orthorhombic Ti₃NbSi₈ (space group C222, No. 21); SevenNet-l3i5 (machine-learned potential); shear modulus (Hill average): 65.23 GPa; Young's modulus (Hill average): 172.6 GPa
monoclinic Co₄B₃ (space group C2/c, No. 15); PET-OMat-S (machine-learned potential); shear modulus (Hill average): 96.31 GPa; Young's modulus (Hill average): 257.2 GPa; Poisson's ratio (Hill average): 0.335; longitudinal speed of sound in a polycrystal: 7.109 km/s; transverse speed of sound in a polycrystal: 3.539 km/s; elastic Debye temperature: 584.6 K
cubic Y₄PTe₃ (space group Pm3̄m, No. 221); SevenNet-l3i5 (machine-learned potential); shear modulus (Hill average): 23.41 GPa; Young's modulus (Hill average): 62.72 GPa; elastic constant C11: 149.5 GPa; elastic constant C12: 22.99 GPa; elastic constant C44: 10.22 GPa
zinc-blende CdTe (space group F-43m), on the lattice of HgTe; PBE+D3; shear modulus (Hill average): 12.88 GPa; Young's modulus (Hill average): 34.71 GPa; elastic constant C44: 18.16 GPa; transverse speed of sound in a polycrystal: 1.527 km/s; elastic Debye temperature: 154.6 K [expt.: unstrained CdTe (F-43m): shear modulus = 14.2 GPa, Young's modulus = 37.3 GPa, Debye temperature = 158 K (from elastic constants, from measured elastic constants); unstrained CdTe (zinc blende, F-43m): C44 = 20.18 GPa (298 K); unstrained CdTe (zincblende, F-43m): transverse speed of sound = 1.7 km/s (300 K)]
trigonal CaGeMoO₆ (space group P312, No. 149), same cell size and shape as SrGeMoO₆; PET-MAD-S 1.6 (machine-learned potential); shear modulus (Hill average): 38.23 GPa; Young's modulus (Hill average): 99.52 GPa; elastic constant C11: 207.6 GPa; elastic constant C12: 102.3 GPa; elastic constant C13: 28.84 GPa; elastic constant C33: 99.95 GPa
rhombohedral NiCu₂Al (space group R3̄m, No. 166); PET-OMat-S (machine-learned potential); shear modulus (Hill average): 52.56 GPa; Young's modulus (Hill average): 139.9 GPa; elastic constant C11: 204.7 GPa; elastic constant C12: 100.0 GPa; elastic constant C13: 94.27 GPa; elastic constant C33: 256.1 GPa
inverse perovskite Ba₃PbO (space group Pm3̄m, No. 221); WC (remark: doubtful); shear modulus (Hill average): 26.48 GPa; Young's modulus (Hill average): 65.20 GPa; elastic constant C11: 76.62 GPa; elastic constant C12: 22.33 GPa; elastic constant C44: 26.05 GPa; Poisson's ratio (Hill average): 0.231
cubic Fe (space group Fm3̄m, No. 225); PET-OMat-S (machine-learned potential); shear modulus (Hill average): 99.91 GPa; Young's modulus (Hill average): 229.4 GPa; elastic constant C11: 168.6 GPa; elastic constant C12: 78.64 GPa; elastic constant C44: 169.1 GPa; Poisson's ratio (Hill average): 0.148 [expt.: Fe (Im-3m): Young's modulus = 211.4 GPa (293 K, soft iron); Fe (bcc, Im-3m): shear modulus = 81 GPa, Poisson's ratio = 0.3]
cubic PbTiO₃ (space group Pm3̄m, No. 221), initial space group: Pm-3m; PBE; shear modulus (Hill average): 91.02 GPa; Young's modulus (Hill average): 232.2 GPa; energy relative to the P4mm structure: 41.08 meV/atom; Poisson's ratio (Hill average): 0.276; longitudinal speed of sound in a polycrystal: 6.042 km/s [expt.: PbTiO3 (P4mm): Young's modulus = 81 GPa (298 K); PbTiO3 (phase not stated): Poisson's ratio = 0.2 (approximate, ceramic with PbTiO3 main phase)]
trigonal Cu₂AlGaO₄ (space group P3̄m1, No. 164); PBEsol; shear modulus (Hill average): 70.64 GPa; Young's modulus (Hill average): 186.7 GPa; elastic constant C11: 268.0 GPa; elastic constant C12: 82.59 GPa; elastic constant C13: 102.5 GPa
rock-salt SnS (space group Fm-3m); PBE; shear modulus (Hill average): 31.56 GPa; Young's modulus (Hill average): 79.66 GPa; elastic constant C11: 134.1 GPa; elastic constant C12: 16.60 GPa; elastic constant C44: 20.27 GPa; Poisson's ratio (Hill average): 0.262 [expt.: SnS (Pnma): shear modulus = 14.5 GPa (ultrasonic pulse echo), Young's modulus = 39.6 GPa (ultrasonic pulse echo), Poisson's ratio = 0.37 (ultrasonic pulse echo)]
cubic Ir₂Hg₂O₇ (space group Fd3̄m, No. 227); MACE-MPA-0 (machine-learned potential); shear modulus (Hill average): 66.26 GPa; Young's modulus (Hill average): 174.7 GPa; elastic constant C11: 225.7 GPa; elastic constant C12: 127.2 GPa; elastic constant C44: 80.82 GPa; Poisson's ratio (Hill average): 0.318
tetragonal CeRhZn₂In₃ (space group P4̄m2, No. 115); MACE-MPA-0 (machine-learned potential); shear modulus (Hill average): 37.43 GPa; Young's modulus (Hill average): 94.86 GPa; elastic constant C11: 113.2 GPa; elastic constant C12: 34.02 GPa; elastic constant C13: 53.33 GPa; elastic constant C33: 104.0 GPa
monoclinic MgZn₂SeTe₂ (space group Cm, No. 8); MACE-MPA-0 (machine-learned potential); shear modulus (Hill average): 18.12 GPa; Young's modulus (Hill average): 47.60 GPa; Poisson's ratio (Hill average): 0.314; longitudinal speed of sound in a polycrystal: 3.790 km/s; transverse speed of sound in a polycrystal: 1.975 km/s; elastic Debye temperature: 213.8 K
orthorhombic IrRh₂Al₃ (space group Cmmm, No. 65); PET-OMAD-S (machine-learned potential); shear modulus (Hill average): 104.9 GPa; Young's modulus (Hill average): 268.5 GPa; Poisson's ratio (Hill average): 0.280; longitudinal speed of sound in a polycrystal: 5.840 km/s; transverse speed of sound in a polycrystal: 3.230 km/s; elastic Debye temperature: 453.6 K
cubic Co (space group Fm3̄m, No. 225); SevenNet-l3i5 (machine-learned potential); shear modulus (Hill average): 63.02 GPa; Young's modulus (Hill average): 156.1 GPa; elastic constant C11: 131.9 GPa; elastic constant C12: 83.33 GPa; elastic constant C44: 116.8 GPa; Poisson's ratio (Hill average): 0.238 [expt.: Young's modulus = 199.7 GPa (β (fcc), 298 K), C11 = 225 GPa (298 K), C12 = 160 GPa (298 K), C44 = 92 GPa (298 K), Poisson's ratio = 0.337 (β (fcc), 298 K); Co (P63/mmc): shear modulus = 79 GPa]
cubic RbPbBr3 (space group Pm-3m); PET-OMat-S (machine-learned potential); shear modulus (Hill average): 7.50 GPa; Young's modulus (Hill average): 19.78 GPa; elastic constant C11: 43.15 GPa; elastic constant C12: 5.78 GPa; elastic constant C44: 3.62 GPa; Poisson's ratio (Hill average): 0.319
diamond-cubic Ge; rev-vdW-DF2; shear modulus (Hill average): 41.56 GPa; Young's modulus (Hill average): 100.2 GPa; elastic constant C11: 98.60 GPa; elastic constant C12: 35.92 GPa; elastic constant C44: 50.21 GPa; Poisson's ratio (Hill average): 0.206 [expt.: shear modulus = 55 GPa (polycrystal, 298 K), Young's modulus = 130 GPa, C11 = 128.9 GPa (cubic, single crystal), C12 = 48.23 GPa (single crystal, 298 K), C44 = 67.7 GPa (diamond structure, 298 K), Poisson's ratio = 0.207 (isotropic average of measured elastic constants)]
rhombohedral ordered Ge₀.₉Si₀.₁ (space group R3m, No. 160); GFN1-xTB (tight binding); shear modulus (Hill average): 34.54 GPa; Young's modulus (Hill average): 88.85 GPa; elastic constant C11: 119.6 GPa; elastic constant C12: 46.66 GPa; elastic constant C13: 41.72 GPa; elastic constant C33: 124.4 GPa
monoclinic Cd₅ZnS₅Se (space group P2, No. 3); SevenNet-l3i5 (machine-learned potential); shear modulus (Hill average): 16.13 GPa; Young's modulus (Hill average): 44.02 GPa; Poisson's ratio (Hill average): 0.365; longitudinal speed of sound in a polycrystal: 4.025 km/s; transverse speed of sound in a polycrystal: 1.858 km/s; elastic Debye temperature: 211.2 K
monoclinic PtCo₃SiGe₃ (space group Pm, No. 6); MACE-MPA-0 (machine-learned potential); shear modulus (Hill average): 72.29 GPa; Young's modulus (Hill average): 188.4 GPa
rhombohedral ordered In₀.₆Sc₀.₄N (space group R3̄m, No. 166); PET-OMAD-S+D3(BJ) (machine-learned potential); shear modulus (Hill average): 112.1 GPa; Young's modulus (Hill average): 281.6 GPa; elastic constant C11: 369.4 GPa; elastic constant C12: 122.5 GPa; elastic constant C13: 101.3 GPa; elastic constant C33: 345.8 GPa
tetragonal CoPtPd₂Ni₄ (space group P4mm, No. 99); PET-OMat-S (machine-learned potential); shear modulus (Hill average): 77.30 GPa; Young's modulus (Hill average): 203.5 GPa; elastic constant C11: 253.3 GPa; elastic constant C12: 146.6 GPa; elastic constant C13: 154.6 GPa; elastic constant C33: 241.9 GPa
cubic RbCdCl₃ (space group Pm3̄m, No. 221), same cell size and shape as CsCdCl₃; r2SCAN+rVV10; shear modulus (Hill average): 15.73 GPa; Young's modulus (Hill average): 40.94 GPa; elastic constant C11: 64.21 GPa; elastic constant C12: 19.43 GPa; elastic constant C44: 12.38 GPa
rhombohedral GaScO₃ (space group R32, No. 155); MACE-MPA-0 (machine-learned potential); shear modulus (Hill average): 76.43 GPa; Young's modulus (Hill average): 200.5 GPa; elastic constant C11: 304.9 GPa; elastic constant C12: 140.8 GPa; elastic constant C13: 112.0 GPa; elastic constant C33: 264.6 GPa
wurtzite InSb (space group P6₃mc, No. 186); PBE; shear modulus (Hill average): 18.71 GPa; Young's modulus (Hill average): 47.92 GPa; elastic constant C11: 63.17 GPa; elastic constant C12: 25.67 GPa; elastic constant C13: 18.86 GPa; elastic constant C33: 74.86 GPa [expt.: InSb (F-43m): shear modulus = 23 GPa (isotropic average); InSb (zincblende, F-43m): Young's modulus = 61.9 GPa (isotropic polycrystal average)]
orthorhombic SnZr₂N₄ (space group Imma, No. 74); PET-MAD-S 1.6 (machine-learned potential); shear modulus (Hill average): 88.68 GPa; Young's modulus (Hill average): 233.2 GPa; Poisson's ratio (Hill average): 0.315; longitudinal speed of sound in a polycrystal: 7.217 km/s; transverse speed of sound in a polycrystal: 3.750 km/s; elastic Debye temperature: 525.6 K
A15 Ta₃Ge; PET-OMat-S (machine-learned potential); shear modulus (Hill average): 66.89 GPa; Young's modulus (Hill average): 178.6 GPa; elastic constant C11: 274.2 GPa; elastic constant C12: 133.5 GPa; elastic constant C44: 64.66 GPa; Poisson's ratio (Hill average): 0.335
ScInN2 (space group P4/mmm); r²SCAN; shear modulus (Hill average): 126.6 GPa; Young's modulus (Hill average): 313.2 GPa; elastic constant C11: 395.2 GPa; elastic constant C12: 76.37 GPa; elastic constant C13: 131.8 GPa
cubic IrP₃ (space group Im3̄, No. 204), same cell size and shape as IrAs₃; PBEsol; shear modulus (Hill average): 89.47 GPa; Young's modulus (Hill average): 190.5 GPa; elastic constant C11: 193.0 GPa; elastic constant C12: 12.95 GPa; elastic constant C44: 89.08 GPa
trigonal InGa₃Se₃S (space group P3m1, No. 156); PET-OMat-S+D3(BJ) (machine-learned potential); shear modulus (Hill average): 17.86 GPa; Young's modulus (Hill average): 44.78 GPa; elastic constant C11: 85.36 GPa; elastic constant C12: 24.37 GPa; elastic constant C13: 10.44 GPa; elastic constant C33: 37.85 GPa
monoclinic W₂Mo₂S₇Se (space group Pm, No. 6); PET-OMAD-S+D3(BJ) (machine-learned potential); shear modulus (Hill average): 51.03 GPa; Young's modulus (Hill average): 125.9 GPa; Poisson's ratio (Hill average): 0.234